ScRu6P4 (P-6m2): theory against experiment

Lattice constant c: calculated: DFT (r2SCAN) 3.651 Å | experiment: 3.625 Å (single crystal, single-crystal X-ray diffraction)
Lattice constant a: calculated: DFT (r2SCAN) 6.887 Å | experiment: 6.9 Å (single crystal, single-crystal X-ray diffraction)